[PBEsol] LiInGeF6 (P312): elastic Debye temperature = 235.2 K
[r²SCAN] K2PdSe2 (Immm): mean electronic relative permittivity = 5.876, long-wavelength refractive index (mean over directions) = 2.424
[DD-PBE0] Mg2HfO4 (Fd-3m), at 12 GPa: calculated smallest direct gap = 7.750 eV
[PBEsol] TaYO4 (C2/m) (remark: without LO-TO splitting): top optical phonon = 842 cm⁻¹ [measured: TaYO4 (C2/c): highest zone-centre phonon = 825 cm⁻¹ (powder, Raman at room temperature)]